First-principles data

1. beta-Si3N4 (space group P63/m), (0001) surface, 7.3 Å film: LDA ionization energy 6.07 eV
2. NiWO4 (space group P2/c), (001) surface, 9.8 Å film: PBEsol ionization energy 6.30 eV
3. hexagonal InGaO3 (space group P63/mmc), (10-10) surface, 8.6 Å film: PBEsol ionization energy 6.17 eV
4. Ag2LiCl2Br (space group P3m1), (11-20) surface, 5.8 Å film: PBEsol ionization energy 6.38 eV
5. F1 Mn1 O1 (space group Pnma), 2D slab, layer count 1: PBE+U ionization energy 7.62 eV
6. Al2 Ga3 Sb5 (space group R3m), (11-20)-oriented surface, 6.6 Å thick film: LDA ionization energy 4.89 eV
7. InGa2PSb2 (space group Imm2), (010) surface, 4.3 Å film: PBEsol ionization energy 4.50 eV
8. YTaO$_{4}$ (yttrium orthotantalate) (space group P2$_{1}$), (100)-oriented surface, 10.2 Å thick film: PBEsol ionization energy 6.82 eV
9. Al1 As2 Ga2 Sb1 (space group Cm), (010)-oriented surface, 8.4 Å thick film: PBE ionization energy 4.93 eV
10. S4 Sn1 Zr1 (space group P2/m), 2D slab, layer count 1: HSE06 ionization energy 7.24 eV
11. ZnO (zinc(II) oxide), (10-10)-oriented surface, 8.4 Å thick film: PBEsol ionization energy 5.82 eV; vs expt.: ionisation energy = 8 eV ((10-10) face)
12. Cd1 S5 Zn4 (space group I-4m2), (100)-oriented surface, 7.8 Å thick film: LDA ionization energy 6.19 eV
13. Ge1 O4 Si1 (space group P2$_{1}$2$_{1}$2), (010)-oriented surface, 7.0 Å thick film: PBEsol ionization energy 7.26 eV
14. Cd3 S3 Se2 Zn2 (space group R3m), (11-20)-oriented surface, 4.1 Å thick film: LDA ionization energy 6.19 eV
15. Cl5 Li2 Lu1 (space group I4/m), (100)-oriented surface, 8.1 Å thick film: RPBE ionization energy 7.29 eV
16. 2H-tungsten disulphide, 2D slab, 2 layers thick: HSE06@PBE ionization energy 5.54 eV; vs expt.: WS2 (R3m): ionisation energy = 5.74 eV (film, 1 layer)
17. Al1 In1 O3 (space group R3c), (11-20)-oriented surface, 5.2 Å thick film: PBEsol ionization energy 6.46 eV
18. Sb2 Se1 Te2 (space group R3m), 2D slab, 3 layers thick: LDA (remark: doubtful) ionization energy 4.53 eV
19. InGa2P3 (space group I-4m2), (100) surface, 7.9 Å film: PBEsol ionization energy 5.21 eV
20. PtS$_{2}$ (platinum(IV) sulfide), 2D slab: rSCAN ionization energy 6.71 eV
21. In2 O6 W1 (space group P4$_{2}$/mnm), (001)-oriented surface, 9.6 Å thick film: PBE ionization energy 4.94 eV
22. Br1 Cl1 N2 Ti2 (space group R3m), 2D slab, 2 layers thick: rSCAN (remark: doubtful) ionization energy 5.92 eV
23. Al2 C1 Te1, film, in (11-20) orientation,, thickness: approx. 7 Å, indexing: ordered cell: PBE ionization energy 4.69 eV
24. clinoenstatite-type magnesium metagermanate, (001)-oriented surface, 5.1 Å thick film: PBE ionization energy 6.35 eV
25. InAl2As3 (space group P3m1), (11-20) surface, 8.2 Å film: HSE06@PBE ionization energy 5.60 eV
26. HfTiO$_{4}$ (hafnium titanate) (space group I-4m2), (100)-oriented surface, 3.9 Å thick film: PBE ionization energy 7.22 eV
27. wolframite indium orthoniobate, (001)-oriented surface, 10.4 Å thick film: PBE ionization energy 6.73 eV
28. ZrHfO4 (space group P2/c), (001) surface, 10.6 Å film: PBEsol ionization energy 5.97 eV
29. CuPt-ordered InGaAs2 (space group R3m), (11-20) surface, 6.2 Å film: PW91 ionization energy 4.98 eV
30. PtSe2, sheet: PBEsol ionization energy 5.73 eV
31. S1 Se1 Zn2 (space group R3m), (11-20)-oriented surface, 7.8 Å thick film: LDA ionization energy 5.90 eV
32. Al1 As1 In1 Sb1 (space group R3m), (11-20)-oriented surface, 6.6 Å thick film: SCAN ionization energy 5.14 eV